Simulation summary

Task: estimate the r2SCAN for the defects, against the other code's G0W0 band edges result for Zr3Ba4O10 (space group I4/mmm, #139).
Answer: p-type doping limit above G0W0's valence-band top 1.34 eV and n-type doping limit below G0W0's conduction-band bottom -0.21 eV

Q: What does DFT (r2SCAN) give for Ga2Nb3 (space group P4/mbm, #127)?
A: The energy of formation is -0.5 eV per atom.

Task: estimate the G₀W₀@r2SCAN result for PbCa2O4 (space group Pbam, #55) (start: r²SCAN).
Answer: least direct gap by G0W0 from r2SCAN 3.31 eV and excess of the least direct gap over the band gap by G0W0 from r2SCAN 0.19 eV

Task: estimate the DFT (r2SCAN) result for Sc3Ge2 (space group P4/mbm, #127).
Answer: density 4.64 g/cm³, energy above competing phases 84 meV/atom, cohesive energy 4.80 eV/atom and states at Fermi level 0.85 per eV per atom

Task: estimate the DFT (r2SCAN) result for pyrochlore Ru2Hg2O7.
Answer: largest atomic moment 1.30 μB, magnetisation 0.00 T and lead of parallel spins over the best other order -119 meV per magnetic atom

Q: What does DFT (r2SCAN) give for the (100) face of SnAl2La2 (space group P4/mbm, #127)?
A: The surface energy is 0.9 J/m².

Task: estimate the r2SCAN+rVV10 result for Hg3Ca5 (space group I4/mcm, #140).
Answer: energy of formation -0.5 eV per atom
When it is measured, the formation enthalpy is -360 kJ/mol (298 K, Knudsen effusion mass spectrometry).

Task: estimate the DFT (r2SCAN) result for the (111) surface of ScW2 (space group Fd-3m).
Answer: surface energy 2.6 J/m²

Q: What does DFT (r2SCAN) give for TeSe (space group P1)?
A: The volume is 32 Å³ per atom.

Task: estimate the B3LYP result for Ca3CrZr4As8O32 (space group I-42m, #121) (remark: the magnetic order is undecided).
Answer: net moment 0.1 μB per atom

Q: What does DFT (r2SCAN) give for half-Heusler TiFeTe?
A: The volume is 17 Å³ per atom.

Q: What does r2SCAN+U give for MoO5P (space group Cc, #9)?
A: The volume is 12 Å³ per atom.
When it is measured, the volume is 12.23 Å³/atom (300 K, diffraction).

Q: What does r2SCAN0 give for Sn8MnSr7F48 (space group Fm-3m, #225) (remark: the magnetic order is undecided)?
A: The net moment is 0.1 μB per atom.

Q: What does DFT (r2SCAN) give for WBaN3 (space group P21/c, #14)?
A: The density is 7.18 g/cm³, the energy above competing phases is 39 meV/atom and the cohesive energy is 5.66 eV/atom.

Q: What does r2SCAN+U give for Mo12In11SbO48 (space group C2/m, #12)?
A: The computed band gap is 0.9 eV.

Q: What does DFT (r2SCAN) give for the (110) face of Ag4TeO5 (space group C2/c, #15)?
A: The surface energy is 0.7 J/m².

Task: estimate the an optimally tuned hybrid (PBE-based) result for AlCdSbSe (space group R3m, #160).
Answer: tuned share of exact exchange at short range 29.9 % and spread of the Wannier function that it's tuned on 3.84 Å²

Task: estimate the r2SCAN+rVV10 result for a neutral zinc vacancy in chalcopyrite ZnGeSb2 (zinc chemical potential at its upper limit).
Answer: defect formation energy 1.0 eV

Task: estimate the HSE06+D3 result for In2HgCu2S5 (space group C2221, #20).
Answer: computed band gap 1.1 eV

Task: estimate the hybrid DFT (HSE06) result for arsenopyrite (FeAsS).
Answer: computed least direct gap 1.65 eV and computed band gap with spin-orbit coupling 1.27 eV
Measurements on FeAsS (P21/c) find a band gap of 0.78 eV.

Task: estimate the DFT (r2SCAN) result for ZrGdP (space group I4/mmm, #139).
Answer: energy of formation -1.2 eV per atom

Task: estimate the G0W0 with spin-orbit coupling result for MgSnAsP (space group I212121).
Answer: computed band gap 1.9 eV

Task: estimate the DFT (r2SCAN) result for the (10-14) face of ordered Hf0.5Ti0.5N (space group R-3m, #166) (remark: on (10−14), next to Hf).
Answer: barrier to splitting adsorbed H2 in r2SCAN 0.55 eV, barrier to splitting gaseous H2 in r2SCAN 0.417 eV, energy of H2's fragments side by side in r2SCAN -0.40 eV and transition-state energy for splitting H2 in r2SCAN 0.42 eV

Task: estimate the DFT (PBEsol) result for ZrSc4N4 (space group I4/m, #87).
Answer: energy of formation -1.8 eV per atom

Task: estimate the r2SCAN+rVV10 result for the (0001) surface of Bi2MgTe4 (space group R-3m).
Answer: semilocal electron affinity 4.09 eV and semilocal ionisation energy 4.95 eV

Task: estimate the r2SCAN+rVV10 result for a neutral tellurium vacancy in Al5Sb3Te3 (space group Cm, #8) (tellurium chemical potential at its upper limit).
Answer: defect formation energy 3.1 eV

Task: estimate the DFT (r2SCAN) result for the (001) face of V3B4 (space group Immm, #71).
Answer: surface energy 3.8 J/m²

Q: What does HSEsol give for Sn3Ti16FeO40 (space group P1, #1) (remark: the magnetic order is undecided)?
A: The net moment is 0.1 μB per atom.

Task: estimate the r2SCAN+rVV10 result for kesterite SnBeCu2S4.
Answer: computed band gap 0.9 eV

Task: estimate the r2SCAN+rVV10 result for YbNaS2 (space group R-3m, #166).
Answer: largest atomic moment 0.77 μB, magnetisation 0.00 T, size of the spin polarisation at Fermi level 0.00 % and lead of parallel spins over the best other order -9 meV per magnetic atom
In the lab, it shows a saturation moment per atom of 0.4 μB (in a saturating field, in the basal plane, high-field magnetization).

Q: What does r2SCAN+rVV10 give for K8Pb3MgCl16 (space group C2/m)?
A: The density is 3.07 g/cm³, the energy above competing phases is 19 meV/atom and the cohesive energy is 3.43 eV/atom.

Q: What does DD-RSH-CAM with spin-orbit coupling give for CdK2Te2 (space group Ibam, #72)?
A: The computed excess of the least direct gap over the band gap by DD-RSH-CAM is 0.00 eV.